Ti3P-type Nb3Si (P42/n): theory against experiment

### Density
| source | value | notes |
|---|---|---|
| DFT-r2SCAN | 7.49 g/cm³ | calculated |
| r²SCAN+rVV10 | 7.53 g/cm³ | calculated |
| revTPSS | 7.6 g/cm³ | calculated |
| lab | 7.52 g/cm³ | Ti3P type, from lattice parameters |
| lab | 7.53 g/cm³ | Ti3P type |

### Band gap
| source | value | notes |
|---|---|---|
| DFT-r2SCAN | 0.00 eV | calculated |
| r²SCAN+rVV10 | 0.00 eV | calculated |
| rev-vdW-DF2 | 0.00 eV | calculated |
| DFT (LDA) | 0.00 eV | calculated |
| DFT-PBEsol | 0.00 eV | calculated |
| r²SCAN+SOC | 0.00 eV | calculated |
| revTPSS | 0.00 eV | calculated |
| BLYP | 0.00 eV | calculated |
| lab | 0 eV | Ti3P type, a metal, no gap |

### Volume
| source | value | notes |
|---|---|---|
| revTPSS | 16.76 Å³/atom | calculated |
| DFT-PBEsol | 16.63 Å³/atom | calculated |
| CHGNet 0.3.0 (machine-learned potential) | 17.24 Å³/atom | calculated |
| r²SCAN+rVV10 | 16.9 Å³/atom | calculated |
| DFT-r2SCAN | 17.01 Å³/atom | calculated |
| MACE-MPA-0 (machine-learned potential) | 17.1 Å³/atom | calculated |
| lab | 16.95 Å³/atom | diffraction |

### Melting point
| source | value | notes |
|---|---|---|
| PET-MAD, by thermodynamic integration, by a universal potential | 2281 K | calculated |
| lab | 1980 °C, or 2253 K | Ti3P type, incongruent (peritectic) |

### Lattice constant a
| source | value | notes |
|---|---|---|
| DFT-r2SCAN | 10.23 Å | calculated |
| lab | 10.23 Å | Ti3P type |

### Lattice constant c
| source | value | notes |
|---|---|---|
| DFT-r2SCAN | 5.206 Å | calculated |
| lab | 5.18 Å | Ti3P type |

### Superconducting temperature
| source | value | notes |
|---|---|---|
| DFT-PBEsol | 0.31 K | calculated |
| PBEsol, by McMillan's formula | 0.35 K | calculated |
| isotropic Eliashberg theory in PBEsol | 0.3 K | calculated |
| PBEsol, by Allen and Dynes formula | 0.35 K | calculated |
| anisotropic Eliashberg theory in PBEsol | 0.3 K | calculated |
| lab | 0.3 K | Ti3P type |
| lab | 0.29 K | Ti3P type |